Calculated properties

CHGNet 0.3.0 (machine-learned potential) predicts that Bi2CoAlO6 in P4/mmm (remark: without LO-TO splitting) has a maximum zone-center phonon frequency (no LO-TO splitting) of 563 cm-1.
PBEsol gives W2C in Pbcn (+1.6% uniaxial strain along [001], other dimensions held) (remark: without LO-TO splitting) a maximum zone-center phonon frequency (no LO-TO splitting) of 726 cm-1.
PET-OMat-S (machine-learned potential) predicts that Ti3SnC4 in P-43m (remark: without LO-TO splitting) has a maximum zone-center phonon frequency (no LO-TO splitting) of 660 cm-1.
EAM (force field) predicts that W3Pt2Al4 in C222 (remark: doubtful: it relaxed to a cell whose proportions differ from the given one's by over 8%; without LO-TO splitting) has a maximum zone-center phonon frequency (no LO-TO splitting) of 299 cm-1.
PET-OMat-S (machine-learned potential) predicts that NbW4 in C2/m (remark: without LO-TO splitting) has a maximum zone-center phonon frequency (no LO-TO splitting) of 240 cm-1.
PET-MAD-S 1.6 (machine-learned potential) gives GaY2BP4 in Pm (remark: without LO-TO splitting) a maximum zone-center phonon frequency (no LO-TO splitting) of 696 cm-1.
SevenNet-l3i5 (machine-learned potential) predicts that Pd3Au3Sn2 in Pmm2 (remark: without LO-TO splitting) has a maximum zone-center phonon frequency (no LO-TO splitting) of 152 cm-1.
PBEsol gives a sheet of GeSe (+0.75% uniaxial strain along a shortest lattice vector) (remark: without LO-TO splitting) a maximum zone-center phonon frequency (no LO-TO splitting) of 237 cm-1.
PBEsol gives Mg2Pb in Fm-3m (remark: doubtful: the differences between the cells may be largely numerical noise or rounding; without LO-TO splitting) a maximum zone-center phonon frequency (no LO-TO splitting) of 227 cm-1.
PET-OMat-S+D3(BJ) (machine-learned potential) predicts that SiSe2 in P3_121 (+1% biaxial strain in the (0001) plane, other dimensions held) (remark: without LO-TO splitting) has a maximum zone-center phonon frequency (no LO-TO splitting) of 429 cm-1. In experiments on unstrained SiSe2 (bulk chain structure of edge-sharing tetrahedra, Ibam), the highest zone-centre phonon is 515 cm⁻¹ (Raman).
PBE predicts that CaB6 in Pm-3m (remark: without LO-TO splitting) has a maximum zone-center phonon frequency (no LO-TO splitting) of 1265 cm-1. When it is measured, the highest zone-centre phonon is 1291 cm⁻¹ (13 K, Raman scattering).
SevenNet-l3i5 (machine-learned potential) gives YBa2NbO6 in P4/mmm (remark: without LO-TO splitting) a maximum zone-center phonon frequency (no LO-TO splitting) of 753 cm-1. Experimentally, YBa2NbO6 (Fm-3m) has a highest zone-centre phonon of 806 cm⁻¹ (powder, Raman).
PBEsol predicts that pyrochlore Yb2Ti2O7 (+4.5% biaxial strain in the (001) plane, other dimensions held) (remark: without LO-TO splitting) has a maximum zone-center phonon frequency (no LO-TO splitting) of 725 cm-1.
PBE predicts that SnF2 in P4_12_12 (+0.8% uniaxial strain along [100]) (remark: without LO-TO splitting) has a maximum zone-center phonon frequency (no LO-TO splitting) of 414 cm-1.
PET-OMat-S (machine-learned potential) gives CuNiSn in I4/mmm (remark: without LO-TO splitting) a maximum zone-center phonon frequency (no LO-TO splitting) of 226 cm-1.
bond-order (force field) gives ordered CdSe0.75Te0.25 in P3m1 (+3% uniaxial strain along [0001]) (remark: without LO-TO splitting) a maximum zone-center phonon frequency (no LO-TO splitting) of 217 cm-1.
SevenNet-l3i5+D3(BJ) (machine-learned potential) gives Cd2SSe in R3m (-2% biaxial strain in the (0001) plane) (remark: without LO-TO splitting) a maximum zone-center phonon frequency (no LO-TO splitting) of 268 cm-1.
PBE gives ordered CuIn0.5Ga0.5O2 in P-3m1 (remark: without LO-TO splitting) a maximum zone-center phonon frequency (no LO-TO splitting) of 692 cm-1.
LDA predicts that WNi in P4/mmm (+1.6% biaxial strain in the (001) plane) (remark: without LO-TO splitting) has a maximum zone-center phonon frequency (no LO-TO splitting) of 216 cm-1.
PBE predicts that TaAl in P4/mmm (+1% uniaxial strain along [001]) (remark: without LO-TO splitting) has a maximum zone-center phonon frequency (no LO-TO splitting) of 285 cm-1.
PBEsol gives MgZnO2 in P4/mmm (remark: without LO-TO splitting) a maximum zone-center phonon frequency (no LO-TO splitting) of 497 cm-1.
PBE predicts that NaCl-type CsF (+3% biaxial strain in the (001) plane, other dimensions held) (remark: without LO-TO splitting) has a maximum zone-center phonon frequency (no LO-TO splitting) of 103 cm-1. Experiment gives CsF (Fm-3m) a highest zone-centre phonon of 127 cm⁻¹ (film, far-infrared transmission).
r2SCAN gives cubic ZrN (remark: without LO-TO splitting) a maximum zone-center phonon frequency (no LO-TO splitting) of 488 cm-1.
PBEsol predicts that Sc2Te3 in C2/c (+1% biaxial strain in the (001) plane) (remark: without LO-TO splitting) has a maximum zone-center phonon frequency (no LO-TO splitting) of 226 cm-1.